First-principles data

According to PET-OMat-S (machine-learned potential), AgAuSm2Sb4 (P-4m2, tetragonal) (remark: not the ground state) has an E_f of -0.7 eV atom⁻¹.
According to DFT-r2SCAN, TiZr2Hf3N6 (C2/m, monoclinic) (+3.6% uniaxial strain along [001]) has a unit-cell parameter a of 9.974 angstrom, a length of lattice vector b of 4.478 angstrom, a cell parameter along the c axis of 6.625 angstrom, a ρ_calc of 10.10 g/cm³, an average nearest-neighbor distance of 2.224 angstrom and a minimum distance from Hf to its nearest neighbors of 2.202 angstrom.
At the PBE+D3(BJ) level, Al2AsP (P-4m2, tetragonal) (-1.5% uniaxial strain along [110], other dimensions held) (remark: doubtful: it includes the strain energy of another functional's geometry) shows a strain energy E_s of -3.174 meV/atom.
According to PET-OMat-S+D3(BJ) (machine-learned potential), Ge3Hf3N8 (Pm, monoclinic) has a lowest ω_opt(Γ) (< 0 if imaginary) of -31.52 cm⁻¹.
At the PET-OMAD-S (machine-learned potential) level, MnP-type NiGe (+1% uniaxial strain along [010]) shows a strain energy E_s of 0.205 meV/atom and a uniaxial stress (tension positive) of 0.496 GPa.
According to DFT-PBEsol, Cu3VSeS3 (R3m) (+0.75% biaxial strain in the (0001) plane) has a mean atomic volume of 19 Å³ per atom.
According to HSEsol, cinnabar-type HgSe (P3221) (+1.5% biaxial strain in the (0001) plane) has a calculated lowest direct band-gap energy E_dir of 1.321 eV. When unstrained HgSe (F-43m) is measured, the band gap is 0.0 eV (zero-gap material).
At the DFT-HSE06 level, Ge2SiN4 (Imma) (+5.4% shear strain between [001] and [100]) shows a calculated band gap of 3.4 eV.
At the GFN1-xTB (tight binding) level, GeBi4Te7 (P-3m1) (at 3 GPa) shows a mean atomic volume of 28 Å³ per atom.
At the PET-OMat-S (machine-learned potential) level, Li2TaNbO6 (C2/m) (+1.2% uniaxial strain along [100]) shows a strain energy E_s of 0.768 meV/atom and a uniaxial stress (tension positive) of 1.658 GPa.
At the DFT-PBEsol level, Rb2K3Cl5 (C2/m) (+2.4% biaxial strain in the (010) plane) shows a calculated band gap of 4.8 eV.
According to EAM (force field), Al3Cu (P-3m1, trigonal) has a mean atomic volume of 16 Å³ per atom.
At the DFT (LDA) level, SnSSe (P63mc, hexagonal) (on the lattice of ReSSe) shows a density of electronic states g(E) within roughly 0.2 eV on either side of the Fermi level of 0.604 states/eV per atom.
At the PET-OMAD-S (machine-learned potential) level, SiGe (P63mc, hexagonal) (-4.5% biaxial strain in the (11-20) plane, other dimensions held) (remark: without LO-TO splitting) shows a highest phonon wavenumber at q = 0 (without LO–TO splitting) of 532 cm⁻¹. When Si0.5Ge0.5 (diamond-type random alloy, Fd-3m) is measured, the highest zone-centre phonon is 490 cm⁻¹ (film, 300 K, Raman scattering).
According to PBE+D3(BJ), InB5N4P2 (Cm) has a calculated band gap of 0.0 eV.
At the RPBE level, ZrHfN2 (P-6m2, hexagonal) shows a mean atomic volume of 12 Å³ per atom.